Computed values

MACE-MPA-0 (machine-learned potential) run on MnSr2TeO6 (I4/m, #87) (remark: without LO-TO splitting) finished: maximum zone-center phonon frequency (no LO-TO splitting) = 682 1/cm
PET-OMAD-S (machine-learned potential) run on alpha-NaS (P-62m, #189), at 2 GPa (remark: without LO-TO splitting) finished: maximum zone-center phonon frequency (no LO-TO splitting) = 473 1/cm; vs measured: NaS (P63/mmc) at ambient pressure: highest zone-centre phonon 450 cm⁻¹ (powder, Raman)